Computed values

Q: What does r²SCAN give for HfRhGe [P-62m]?
A: The calculated energy band gap is 0.00 eV.

Q: What does r2SCAN+D4 give for Th2PI2 [P-3m1]?
A: The elongation of the equilibrium morphology is 1, the ECS flatness is 7.59, the area fraction of the dominant facet family in the Wulff shape is 79 % and the 5 nm particle formation energy is -1.422 eV per atom.

Q: What does r2SCAN+rVV10 give for a neutral missing O atom in Sr4Cu2O7 [P21/c]?
A: The change in net magnetic moment per vacancy is 0.00 μB.

Q: What does r²SCAN give for RbCdGeAs2 [P-1]?
A: The cell volume per atom is 28.1 Å3/atom.
Experiment gives it a volume of 27.30 Å³/atom (173 K, diffraction).

Q: What does r²SCAN give for PtGaO4 [I41md]?
A: The ΔEf is -1.14 eV per atom.

Q: What does the study of a defect (r2SCAN+rVV10, against HSE06's band edges) give for a Bi-for-Se substitution in Mg4ZnSe5 [R3m]?
A: The defect formation energy (DFE) with EF at the center of the band gap, under defect-favoring growth conditions is 2.33 eV.

Q: What does HSE06 give for Ba3SiO [Pnma]?
A: The cell volume per atom is 30.8 Å3/atom.

Task: estimate the r²SCAN result for In4AsTe3 [I4/mmm].
Answer: ΔEf -0.32 eV per atom

Task: estimate the r²SCAN result for Na3Mg4InSi8O22F2 [P1].
Answer: ΔEf -2.96 eV per atom

Task: estimate the r²SCAN result for the (11-20) surface of Sn15GeS32 [R-3m].
Answer: specific surface energy 0.42 J/m²

Q: What does r²SCAN give for Ra2HoTaO6 [Fm-3m] (remark: 4f moments left out)?
A: The magnetic moment is 0.00 μ_B/atom.

Q: What does r²SCAN give for Ni3In7 [Im-3m]?
A: The minimum site-exchange energy of two unlike atoms is 1.71 eV.

Q: What does r²SCAN give for pyrochlore In2Ge2O7?
A: The ΔEf is -1.84 eV per atom.

Q: What does r²SCAN give for Li3Cr2VO6 [C2/m]?
A: The crystallographic density Dx is 4.31 g cm⁻³, the energy above the convex hull of competing phases is 13 meV per atom and the cohesion energy is 5.25 eV per atom.

Task: estimate the r²SCAN result for Ti3Mo2Ge3 [P63/mcm].
Answer: ΔEf -0.53 eV per atom

Task: estimate the derived from HSE06, and from the study of self-trapping (r2SCAN+rVV10, with the carrier's self-interaction removed), with any spin-orbit correction result for Mg2V2O7 [C2/c].
Answer: calculated bandgap with any SOC correction, minus the depth of the hole polaron level 3.23 eV

Q: What does r2SCANh give for AgAlSnS4 [I-4]?
A: The calculated direct gap Eg^dir is 2.90 eV, the calculated energy gap including spin-orbit interaction is 2.73 eV, the crystallographic density Dx is 3.75 g cm⁻³ and the energy above the convex hull of competing phases is 25 meV per atom.

Task: estimate the r²SCAN result for Ga4Al2O9 [P-3c1].
Answer: bulk modulus 242 GPa

Task: estimate the r²SCAN result for Ca2LaIr [Pnma].
Answer: magnetic moment 0.00 μ_B/atom

Q: What does r2SCAN+rVV10 give for TiTa6Re5 [P4/mmm]?
A: The magnetic moment is 0.00 μ_B/atom.

Q: What does r²SCAN give for MnFe2B4 [Immm]?
A: The G-modulus is 170 GPa and the E-modulus is 411 GPa.

Q: What does HSE06 give for BaMgP2O7 [P21/c]?
A: The calculated energy band gap is 7.29 eV.

Q: What does r²SCAN give for lead-tin yellow type I (Pb2SnO4) [P42/mbc] (remark: no self-trapped carrier was found)?
A: The electron self-trapping energy is 0.00 eV.

Q: What does r²SCAN give for Ca2Ga2GeO7 [P21]?
A: The crystallographic density Dx is 4.16 g cm⁻³, the energy above the convex hull of competing phases is 23 meV per atom and the cohesion energy is 5.29 eV per atom.